Computed values

formula & symmetry & system & theory & remark & result & expt. \\
\hline
Mn2Fe3Al4 & I4/mmm & double counting: fixed, bands: r2scan, kelvin: 600, wavelength: 5000 & r2SCAN+DMFT at 600 K with a fixed double counting & - & paramagnetic gap from the DMFT optics calculation 0.0 eV; R(5000 nm) from DMFT 85 %; absorption coefficient at a wavelength of 5000 nm from dynamical mean-field theory 30.3 per μm; DMFT optical conductivity integrated up to 0.5 eV, normalized to the band-structure value 57 %; share of incident solar energy absorbed by a flat surface in DMFT 41.6 %; visible light transmittance of a 10 nm metal film (DMFT) 27 % & - \\
orthorhombic RuVO4 & Cmmm, orthorhombic & double counting: following, bands: r2scan, kelvin: 600, wavelength: 633 & r2SCAN+DMFT at 600 K with no U on the anions & - & paramagnetic gap from the DMFT optics calculation 0.0 eV; R(633 nm) from DMFT 36 %; absorption coefficient at a wavelength of 633 nm from dynamical mean-field theory 37.5 per μm; DMFT optical conductivity integrated up to 0.5 eV, normalized to the band-structure value 59 %; DMFT solar absorptance of a flat metal surface 62 %; visible light transmittance of a 10 nm film (DMFT) 58.7 % & - \\
monoclinic Mn2V3O8 & C2/m, monoclinic & double counting: fixed, bands: r2scan, kelvin: 600, wavelength: 633 & r2SCAN+DMFT at 600 K with no U on the anions and a fixed double counting & as a metal, which may be false & paramagnetic gap from the DMFT optics calculation 0.0 eV; R(633 nm) from DMFT 22 %; absorption coefficient at a wavelength of 633 nm from dynamical mean-field theory 9.3 per μm; DMFT optical conductivity integrated up to 0.5 eV, normalized to the band-structure value 26 %; DMFT solar absorptance of a flat metal surface 79 %; visible light transmittance of a 10 nm metal film (DMFT) 68 % & - \\
tetragonal YCo9Si2 & I41/amd, tetragonal & double counting: fixed, kelvin: 600, wavelength: 450 & r2SCAN+DMFT at 600 K with a fixed double counting & - & paramagnetic gap from the DMFT optics calculation 0.0 eV; R(450 nm) from DMFT 57 %; absorption coefficient at a wavelength of 450 nm from dynamical mean-field theory 87.0 per μm; DMFT optical conductivity integrated up to 0.5 eV, normalized to the band-structure value 93 %; DMFT solar absorptance of a flat metal surface 34 %; visible light transmittance of a 10 nm metal film (DMFT) 22 % & - \\
tetragonal Sr2FeO4 & I4/mmm, tetragonal & j: 1.15, double counting: following, bands: r2scan, kelvin: 600, wavelength: 633 & r2SCAN+DMFT at 600 K with J = 1.15 eV and no U on the anions & - & paramagnetic gap from the DMFT optics calculation 0.0 eV; R(633 nm) from DMFT 12 %; absorption coefficient at a wavelength of 633 nm from dynamical mean-field theory 6.8 per μm; DMFT optical conductivity integrated up to 0.5 eV, normalized to the band-structure value 45 %; DMFT solar absorptance of a flat metal surface 79 %; visible light transmittance of a 10 nm metal film (DMFT) 82.1 % & - \\
monoclinic Ni3AlO6 & P21/m, monoclinic & double counting: fixed, bands: r2scan, kelvin: 600, wavelength: 5000 & r2SCAN+DMFT at 600 K with no U on the anions and a fixed double counting & as a metal, which may be false & paramagnetic gap from the DMFT optics calculation 0.0 eV; R(5000 nm) from DMFT 51 %; absorption coefficient at a wavelength of 5000 nm from dynamical mean-field theory 7.0 per μm; DMFT optical conductivity integrated up to 0.5 eV, normalized to the band-structure value 25 %; DMFT solar absorptance of a flat metal surface 70.8 %; visible light transmittance of a 10 nm metal film (DMFT) 47 % & - \\
rhombohedral TiTaN2 & R-3m, rhombohedral & double counting: following, bands: r2scan, kelvin: 600, wavelength: 633 & r2SCAN+DMFT at 600 K with no U on the anions & - & paramagnetic gap from the DMFT optics calculation 0.0 eV; R(633 nm) from DMFT 86 %; absorption coefficient at a wavelength of 633 nm from dynamical mean-field theory 86.1 per μm; DMFT optical conductivity integrated up to 0.5 eV, normalized to the band-structure value 90 %; DMFT solar absorptance of a flat metal surface 15 %; visible light transmittance of a 10 nm film (DMFT) 42.8 % & - \\
Mn3FeAl4 & P4/mmm & double counting: fixed, kelvin: 600, wavelength: 555 & r2SCAN+DMFT at 600 K with a fixed double counting & - & paramagnetic gap from the DMFT optics calculation 0.0 eV; R(555 nm) from DMFT 48 %; absorption coefficient at a wavelength of 555 nm from dynamical mean-field theory 61.2 per μm; DMFT optical conductivity integrated up to 0.5 eV, normalized to the band-structure value 40 %; DMFT solar absorptance of a flat metal surface 44 %; visible light transmittance of a 10 nm metal film (DMFT) 31 % & - \\
C38-type MnAlGe & - & double counting: fixed, kelvin: 600, wavelength: 633 & r2SCAN+DMFT at 600 K with a fixed double counting & - & paramagnetic gap from the DMFT optics calculation 0.0 eV; R(633 nm) from DMFT 47 % & MnAlGe (P4/nmm): band gap = 0 eV (metallic, no gap) \\
B-phase VO2 & - & double counting: fixed, bands: r2scan, kelvin: 600, wavelength: 633 & r2SCAN+DMFT at 600 K with no U on the anions and a fixed double counting & - & paramagnetic gap from the DMFT optics calculation 0.0 eV; R(633 nm) from DMFT 15 %; absorption coefficient at a wavelength of 633 nm from dynamical mean-field theory 13.5 per μm; DMFT optical conductivity integrated up to 0.5 eV, normalized to the band-structure value 49 %; DMFT solar absorptance of a flat metal surface 75 %; visible light transmittance of a 10 nm metal film (DMFT) 78 % & VO2 (C2/m): band gap = 0.6 eV (give or take 0.1, in a phase that strain holds, at an unstated temperature, by infrared spectroscopy and ellipsometry, on a twinned crystal) \\
tetragonal Mn2Fe5Al & P4/mmm, tetragonal & double counting: fixed, bands: r2scan, kelvin: 600, wavelength: 5000 & r2SCAN+DMFT at 600 K with a fixed double counting & - & paramagnetic gap from the DMFT optics calculation 0.0 eV; R(5000 nm) from DMFT 87 %; absorption coefficient at a wavelength of 5000 nm from dynamical mean-field theory 34.2 per μm; DMFT optical conductivity integrated up to 0.5 eV, normalized to the band-structure value 67 %; share of incident solar energy absorbed by a flat surface in DMFT 30.1 %; visible light transmittance of a 10 nm metal film (DMFT) 18 % & - \\
monoclinic MgTi4N5 & C2/m, monoclinic & double counting: following, bands: r2scan, kelvin: 600, wavelength: 5000 & r2SCAN+DMFT at 600 K with no U on the anions & - & paramagnetic gap from the DMFT optics calculation 0.0 eV; R(5000 nm) from DMFT 94 %; absorption coefficient at a wavelength of 5000 nm from dynamical mean-field theory 44.3 per μm; DMFT optical conductivity integrated up to 0.5 eV, normalized to the band-structure value 92 %; share of incident solar energy absorbed by a flat surface in DMFT 44.8 %; visible light transmittance of a 10 nm metal film (DMFT) 74 % & - \\
Co3Ni & Pm-3m & double counting: fixed, bands: r2scan, kelvin: 600, wavelength: 5000 & r2SCAN+DMFT at 600 K with a fixed double counting & - & paramagnetic gap from the DMFT optics calculation 0.0 eV; R(5000 nm) from DMFT 93 %; absorption coefficient at a wavelength of 5000 nm from dynamical mean-field theory 54.5 per μm; DMFT optical conductivity integrated up to 0.5 eV, normalized to the band-structure value 71 %; share of incident solar energy absorbed by a flat surface in DMFT 24.7 %; visible light transmittance of a 10 nm metal film (DMFT) 22 % & - \\
6H-Ba3FeRu2O9 & - & double counting: following, bands: pbesol, kelvin: 600, wavelength: 633 & PBEsol+DMFT at 600 K with no U on the anions & - & paramagnetic gap from the DMFT optics calculation 0.0 eV; R(633 nm) from DMFT 18 %; absorption coefficient at a wavelength of 633 nm from dynamical mean-field theory 9.4 per μm; DMFT optical conductivity integrated up to 0.5 eV, normalized to the band-structure value 52 %; DMFT solar absorptance of a flat metal surface 76 %; visible light transmittance of a 10 nm metal film (DMFT) 71 % & - \\
L10 MnGa & P4/mmm, tetragonal & double counting: fixed, kelvin: 600, wavelength: 300 & r2SCAN+DMFT at 600 K with a fixed double counting & - & paramagnetic gap from the DMFT optics calculation 0.0 eV; R(300 nm) from DMFT 51 %; absorption coefficient at a wavelength of 300 nm from dynamical mean-field theory 120.2 per μm; DMFT optical conductivity integrated up to 0.5 eV, normalized to the band-structure value 37 %; DMFT solar absorptance of a flat metal surface 44 %; visible light transmittance of a 10 nm metal film (DMFT) 22 % & - \\
MnCo3Ge2 & P-3m1 & double counting: fixed, bands: r2scan, kelvin: 600, wavelength: 5000 & r2SCAN+DMFT at 600 K with a fixed double counting & - & paramagnetic gap from the DMFT optics calculation 0.0 eV; R(5000 nm) from DMFT 82 %; absorption coefficient at a wavelength of 5000 nm from dynamical mean-field theory 23.9 per μm; DMFT optical conductivity integrated up to 0.5 eV, normalized to the band-structure value 68 %; share of incident solar energy absorbed by a flat surface in DMFT 43.7 %; visible light transmittance of a 10 nm metal film (DMFT) 24 % & - \\
cubic CaFe3Ti4O12 & Im-3, cubic & double counting: fixed, bands: pbesol, kelvin: 600, wavelength: 633 & PBEsol+DMFT at 600 K with no U on the anions and a fixed double counting & - & paramagnetic gap from the DMFT optics calculation 1.5 eV; R(633 nm) from DMFT 26 %; absorption coefficient at a wavelength of 633 nm from dynamical mean-field theory 8.0 per μm; E(α = 5 μm⁻¹) in DMFT (insulator) 1.8 eV; solar absorptance α_s of the 200 nm insulating film (DMFT) 47 % & - \\
Ti2GaN & P63/mmc & double counting: following, bands: r2scan, kelvin: 600, wavelength: 5000 & r2SCAN+DMFT at 600 K with no U on the anions & - & paramagnetic gap from the DMFT optics calculation 0.0 eV; R(5000 nm) from DMFT 91 %; absorption coefficient at a wavelength of 5000 nm from dynamical mean-field theory 32.0 per μm; DMFT optical conductivity integrated up to 0.5 eV, normalized to the band-structure value 99 %; share of incident solar energy absorbed by a flat surface in DMFT 44.2 %; visible light transmittance of a 10 nm metal film (DMFT) 23 % & - \\
orthorhombic MnCo6Si & Amm2, orthorhombic & double counting: fixed, bands: r2scan, kelvin: 600, wavelength: 5000 & r2SCAN+DMFT at 600 K with a fixed double counting & - & paramagnetic gap from the DMFT optics calculation 0.0 eV; R(5000 nm) from DMFT 86 %; absorption coefficient at a wavelength of 5000 nm from dynamical mean-field theory 31.7 per μm; DMFT optical conductivity integrated up to 0.5 eV, normalized to the band-structure value 60 %; share of incident solar energy absorbed by a flat surface in DMFT 36 %; visible light transmittance of a 10 nm metal film (DMFT) 22 % & - \\
Mn2AlB2 MAB phase & - & double counting: fixed, bands: r2scan, kelvin: 600, wavelength: 5000 & r2SCAN+DMFT at 600 K with a fixed double counting & - & paramagnetic gap from the DMFT optics calculation 0.0 eV; R(5000 nm) from DMFT 80 %; absorption coefficient at a wavelength of 5000 nm from dynamical mean-field theory 19.6 per μm; DMFT optical conductivity integrated up to 0.5 eV, normalized to the band-structure value 85 %; DMFT solar absorptance of a flat metal surface 51.3 %; visible light transmittance of a 10 nm metal film (DMFT) 30 % & Mn2AlB2 (Cmmm): band gap = 0 eV (metallic, no gap) \\
Ba3Mn2O8 & R-3m & u: 11.0, double counting: following, bands: pbesol, kelvin: 600, wavelength: 633 & PBEsol+DMFT at 600 K with U = 11 eV and no U on the anions & - & paramagnetic gap from the DMFT optics calculation 0.9 eV; R(633 nm) from DMFT 14 %; absorption coefficient at a wavelength of 633 nm from dynamical mean-field theory 3.3 per μm; E(α = 5 μm⁻¹) in DMFT (insulator) 1.3 eV; solar absorptance α_s of the 200 nm insulating film (DMFT) 37 % & - \\
AlTi4N3 & P63/mmc & double counting: following, bands: pbesol, kelvin: 600, wavelength: 5000 & PBEsol+DMFT at 600 K with no U on the anions & - & paramagnetic gap from the DMFT optics calculation 0.0 eV; R(5000 nm) from DMFT 75 %; absorption coefficient at a wavelength of 5000 nm from dynamical mean-field theory 17.2 per μm; DMFT optical conductivity integrated up to 0.5 eV, normalized to the band-structure value 107 %; DMFT solar absorptance of a flat metal surface 39.7 %; visible light transmittance of a 10 nm metal film (DMFT) 29 % & AlTi4N3 (P63/mmc): band gap = 0 eV (a metal, no gap) \\
hexagonal Ti2GeN & P63/mmc, hexagonal & double counting: following, bands: r2scan, kelvin: 600, wavelength: 5000 & r2SCAN+DMFT at 600 K with no U on the anions & - & paramagnetic gap from the DMFT optics calculation 0.0 eV; R(5000 nm) from DMFT 93 %; absorption coefficient at a wavelength of 5000 nm from dynamical mean-field theory 48.5 per μm; DMFT optical conductivity integrated up to 0.5 eV, normalized to the band-structure value 96 %; share of incident solar energy absorbed by a flat surface in DMFT 39.2 %; visible light transmittance of a 10 nm metal film (DMFT) 26 % & - \\
tetragonal Fe2Ir & I4/mmm, tetragonal & double counting: fixed, bands: r2scan, kelvin: 600, wavelength: 5000 & r2SCAN+DMFT at 600 K with a fixed double counting & - & paramagnetic gap from the DMFT optics calculation 0.0 eV; R(5000 nm) from DMFT 88 %; absorption coefficient at a wavelength of 5000 nm from dynamical mean-field theory 38.2 per μm; DMFT optical conductivity integrated up to 0.5 eV, normalized to the band-structure value 57 %; share of incident solar energy absorbed by a flat surface in DMFT 28.9 %; visible light transmittance of a 10 nm metal film (DMFT) 16 % & - \\